Formula, Symmetry, Method, Remark, Computed VBM–CBM gap [eV], measured
Ca2Te2O7, Fd-3m, DFT (r2SCAN), -, 0.0, -
Al2FeSi, P42/mnm, DFT (r2SCAN), -, 0.0, -
Cs2Te, P42/mnm, hybrid DFT (HSE06), -, 1.9, Cs2Te (Pnma): band gap = 3.3 eV
Er2W3O12, Ia-3d, PBE0, 4f levels left out, 7.0, -
In3GaS4, P21/m, DD-r2SCANH with spin-orbit coupling, -, 2.5, -
HfI, P4/nmm, r2SCAN+D4, -, 0.0, -
SnCaN2, R-3m, HSEsol, -, 3.0, band gap = 2.3 eV (UV-vis diffuse reflectance)
W2MoSe4S2, R3m, HSE06+D3, -, 0.6, -
ordered Mg0.2Cd0.8Te, I-4m2, hybrid DFT (HSE06), -, 1.9, -
Sn19Ge4, I-43m, hybrid DFT (HSE06), -, 0.7, -
FeBiCs4O6, Amm2, r2SCAN+U, -, 1.6, -
NaLiV2Mo2O12, P-1, hybrid DFT (HSE06), -, 4.3, -
Sn3PbO8, P2, hybrid DFT (HSE06), -, 2.2, -
SnCs3PTe2, P21/c, hybrid DFT (HSE06), -, 2.2, -
ZnBe3Se4, I-42m, hybrid DFT (HSE06), -, 3.5, -
NbZrO3N, P21/c, hybrid DFT (HSE06), -, 3.2, -
C2F4, P21/c, rev-vdW-DF2, -, 4.7, -
Os2MoMg, Fm-3m, r2SCAN+rVV10, -, 0.0, -
HfTaIr2SnBi, P-4m2, DFT (r2SCAN), -, 0.9, -
Mg2NaK3Ge2O8, Pca21, r2SCAN+rVV10, -, 4.3, -
Ga3Co8Mn4Sc, Pm-3m, DFT (r2SCAN), -, 0.0, -
Al3Mg2O6, I-43m, hybrid DFT (HSE06), -, 2.7, -
Mo2Tm2O7, I41/a, r2SCAN+U, 4f levels left out, 0.9, -
C20H56Br, Pm, r2SCAN+rVV10, -, 0.0, -